Calculated properties

Crystal	Symmetry	System	Theory	Remark	Result	experiment
TiCr2NbO8	C222, #21	-	MS2	-	density of states within about 0.4 eV of the Fermi level 0.158 states/eV per atom; spin polarisation near the Fermi level 99.99 %; largest spin moment on one atom 2.411 μB	-
La2MnIr3P4	P-4m2, #115	-	DFT-LDA	-	density of states within about 0.2 eV of the Fermi level 0.469 states/eV per atom	-
ScNbN2	P3m1, #156	-	r2SCAN meta-GGA	-	density 6.259 g/cm³; mean distance to the nearest neighbour 2.207 Å; lattice constant a 3.084 Å; lattice constant c 21.37 Å	-
Ru2Si3	P-3m1	-	SCAN	-	density of states within about 0.2 eV of the Fermi level 0.503 states/eV per atom	-
MgTaCo4Ga2	P4/mmm	-	MACE-MPA-0 (machine-learned potential)	-	shear modulus (Hill average) 77.83 GPa; Young's modulus (Hill average) 201.5 GPa; elastic constant C11 299.6 GPa; elastic constant C12 64.95 GPa; elastic constant C13 128.9 GPa; elastic constant C33 223.8 GPa	-
RuSi2	P4/mmm, #123	-	RPA@PBEsol	doubtful: it includes the strain energy of another functional's geometry	formation energy -0.36 eV/atom	RuSi2 (phase not stated): formation enthalpy -16 kcal/mol (298 K)
Bi2Te3	P-3m1, #164	ε_biax = +2% in the (0001) plane	rev-vdW-DF2	-	volume 36.5 Å³/atom	unstrained Bi2Te3 (R-3m): volume 33.95 Å³/atom (diffraction)
CsHTe	P2_1/m, #11	-	SCAN	doubtful: it includes the strain energy of another functional's geometry	formation energy -0.65 eV/atom	-
Au5Al	P4/mmm, #123	ε_biax = +0.8% in the (001) plane	r2SCAN meta-GGA	-	lattice constant a 3.512 Å; lattice constant c 8.415 Å; density 16.19 g/cm³; mean distance to the nearest neighbour 2.740 Å; shortest distance from Au to its first shell of neighbours 2.676 Å; longest distance from Au to its first shell of neighbours 3.512 Å	-
CBrN	P4/nmm, #129	at 0.5 GPa	DD-PBE0	-	computed smallest direct gap 8.762 eV	-
Y2AuPd3	P4mm, #99	[100] axis strained uniaxially by +1%	HISS	-	volume 19.7 Å³/atom	-
LiSbS2	Pnma, #62	at 3 GPa	evGW@r²SCAN	-	onset of strong absorption (10 per μm) 3.179 eV; reflectance at 589 nm 24.39 %; refractive index at 589 nm 2.951; extinction coefficient at 589 nm 0.000; refractive index at 193 nm 1.897; extinction coefficient at 193 nm 2.369	-